1. RuOS (space group Cmmm): GGA-PBEsol theoretical band gap 0.00 eV
2. D022 VPt3, -1% strain applied along the [110] axis: optB88-vdW net moment 0.15 μB per atom [expt.: unstrained VPt3 (I4/mmm): saturation moment per atom 0.025 μB (4.2 K, high-field magnetization to 150 kOe)]
3. ordered Hg0.5Zn0.5S (space group P6_3mc), +0.8% strain applied along the [11-20] axis: HSE06@PBE theoretical band gap 1.35 eV
4. Nb5CN4 (space group P-6m2), at 12 GPa: GGA-PBEsol lattice constant a 2.915 Å, lattice constant c 14.12 Å, density 8.512 g/cm³, mean distance to the nearest neighbour 2.185 Å, shortest distance from N to its first shell of neighbours 2.175 Å, longest distance from N to its first shell of neighbours 2.225 Å
5. ordered Ge0.25Si0.75 (space group P-4m2), (100)-plane biaxial strain: +3.6%, cell clamped out of plane: GFN1-xTB (tight binding) lowest optical phonon at the zone centre (negative if imaginary) 111.4 cm⁻¹
6. BN, two-dimensional (2D) nanosheet: rev-vdW-DF2 ionization potential 5.97 eV
7. SrNbO2Te (space group P4/mmm): MACE-MPA-0 (machine-learned potential) elastic constant C44 11.02 GPa, Poisson's ratio (Hill average) 0.318
8. Zn2Bi (space group P6/mmm): GGA-PBEsol mean Fermi velocity 12.46 10⁵ m/s
9. AgAl5Te8 (space group F-43m): PET-MAD-S 1.6 (machine-learned potential) energy of formation -0.46 eV per atom
10. ScAlO3 (space group C2/c): TPSS mean electron mass 2.20 electron masses
11. In4AsPSb2 (space group Pm): GGA-PBE lattice constant a 6.328 Å, lattice constant b 4.490 Å, lattice constant c 9.016 Å, density 5.242 g/cm³, mean distance to the nearest neighbour 2.681 Å, β of the conventional cell 90.03 °
12. CoNiSi4 (space group R-3m), +0.75% strain applied along the [0001] axis: GGA-PBE density of states within about 0.2 eV of the Fermi level 0.181 states/eV per atom
13. Na5LiS6 (space group Amm2): PET-MAD-S 1.6 (machine-learned potential) (remark: without LO-TO splitting) top optical phonon 488 cm⁻¹
14. AuAlAsCl (space group R3m): PBEsol+D3(BJ) hole mass (harmonic mean over directions) 0.311 m_e
15. ZrNb5N6 (space group Cmmm): optB88-vdW volume 11.3 Å³ per atom
16. PdAgCuIn (space group P3m1): GGA-PBE volume 17.1 Å³ per atom
17. ordered Zr0.5Ti0.5N (space group P4/mmm), P = 1.5 GPa: GGA-PBEsol volume 10.7 Å³ per atom
18. Pt3NiGe2Si2 (space group Pm): PET-OMat-S (machine-learned potential) lowest optical phonon at the zone centre (negative if imaginary) 45.94 cm⁻¹
19. GeSiS2Se2 (space group C2): GGA-PBEsol volume 24.6 Å³ per atom
20. MnCoNi6 (space group Pmm2): GGA-PBEsol longest distance from Ni to its first shell of neighbours 2.525 Å
21. GeSi3O8 (space group P-4), +1.6% biaxial strain in the (001) plane: HSE06@PBE theoretical band gap 7.06 eV
22. IrNi2Si6 (space group I4/mmm): GGA-PBE volume 14.1 Å³ per atom
23. Zr2TiN3 (space group I4/mmm): GGA-PBEsol volume 11.1 Å³ per atom
24. ordered Mg0.75Zn0.25O (space group Cmmm), (001)-plane biaxial strain: +2.4%, cell clamped out of plane: GGA-PBEsol (remark: without LO-TO splitting) top optical phonon 523 cm⁻¹
25. MgS (space group P6_3mc): HSE06 theoretical band gap 4.57 eV
26. ordered Ti0.5Hf0.5O2 (space group Cmmm), in the SnHfO4 lattice: GGA-PBEsol lowest optical phonon at the zone centre (negative if imaginary) -276.0 cm⁻¹, mean electronic relative permittivity 6.393, long-wavelength refractive index (mean over directions) 2.528 [expt.: Ti0.5Hf0.5O2 (orthorhombic, Pbcn): refractive index 2.2 (film, at 550 nm, annealed, XPS Hf:Ti 0.38:0.62)]
27. ordered InP0.4Sb0.6 (space group Imm2), +2% strain applied along the [010] axis: LDA volume 30.3 Å³ per atom
28. AgLaNCl (space group R3m), biaxial ε∥ = +3%, (0001) plane: WC theoretical smallest direct gap 2.193 eV
29. Ru2Co4NiPt (space group P2/m): GGA-PBE lattice constant a 4.462 Å, lattice constant b 2.608 Å, lattice constant c 8.652 Å, density 11.56 g/cm³, mean distance to the nearest neighbour 2.546 Å, β of the conventional cell 99.28 °
30. NiPdSi2 (space group Pmn2_1), in the PtPdSi2 lattice: GGA-PBE density of states within about 0.2 eV of the Fermi level 0.337 states/eV per atom
31. Sr4PdPb (space group Pmn2_1), -3.6% strain applied along the [010] axis: GGA-PBE lattice constant a 5.411 Å, lattice constant b 8.024 Å, lattice constant c 10.15 Å, density 5.003 g/cm³, mean distance to the nearest neighbour 3.220 Å, shortest distance from Pb to its first shell of neighbours 3.379 Å
32. Ca2PF (space group R-3m): HSE06@PBE theoretical band gap 1.81 eV